Simulation summary

PET-OMat-S (machine-learned potential) predicts that L12 Ni3Pd (Pm-3m) has an atomic volume of 12 Å^3/atom.

GGA-PBE predicts that rhombohedral NiAl (R-3m) has an atomic volume of 13 Å^3/atom. As measured, NiAl (Pm-3m) has a volume of 11.96 Å³/atom (diffraction).

r²SCAN predicts that NbMo2GeSi5 (Cm) has an atomic volume of 14 Å^3/atom.

rev-vdW-DF2 gives tetragonal CaSnCl4 (P4/nmm) (at 4 GPa) a directionally averaged hole effective mass (harmonic mean) of 1.171 m_0.

SevenNet-l3i5 (machine-learned potential) gives InAlN2 (Pmn21) (on the lattice of GaAlN2) (remark: without LO-TO splitting) a highest phonon wavenumber at q = 0 (without LO–TO splitting) of 882 cm⁻¹.

PET-OMAD-S (machine-learned potential) gives SnGe6Si (R3m) (-1% biaxial strain in the (11-20) plane) an atomic volume of 24 Å^3/atom.

MACE-MPA-0+D3(BJ) (machine-learned potential) gives monoclinic ZrS3 (P21/m) (+2% biaxial strain in the (001) plane) an atomic volume of 21 Å^3/atom.

non-SCC DFTB (tight binding) predicts that hexagonal SiO2 (P6422) (+4.5% uniaxial strain along [1-100], other dimensions held) has a ΔE vs. the undeformed cell of 17.06 meV/atom and a uniaxial stress (tension positive) of 9.318 GPa.